According to DFT-HSE06, hexagonal Na3Bi (P63/mmc) has an energy of formation of -0.5 eV/atom. When Na3Bi (P63/mmc) is measured, the formation enthalpy is -190.5 kJ/mol, or -0.4936 eV/atom. At the DFT-r2SCAN level, calcium cyanamide (CaCN2) (P3121, #152) shows a volume of 14 Å³/atom. Measurements on CaCN2 (R-3m) find a volume of 14.54 Å³/atom (diffraction).